DFT results

Q: What does DFT (r2SCAN) give for orthorhombic CaNb₂O₄ (Pbcm, no. 57)?
A: The integrated intensity of the strongest infrared band is 613 km/mol per formula unit, the total IR intensity per unit volume is 36.94 km/mol per Å³, the IR intensity ratio I_max/ΣI is 19 % and the maximum zone-center phonon frequency without the nonanalytic correction is 708 cm⁻¹.

Q: What does r2SCAN+rVV10 give for tetragonal CaZnF₄ (I4₁/a, no. 88)?
A: The integrated intensity of the strongest infrared band is 419 km/mol per formula unit, the total IR intensity per unit volume is 19.40 km/mol per Å³, the IR intensity ratio I_max/ΣI is 29 % and the maximum zone-center phonon frequency without the nonanalytic correction is 484 cm⁻¹.
In the lab, it shows a highest zone-centre phonon of 474 cm⁻¹ (scheelite, single crystal, 300 K, Raman scattering).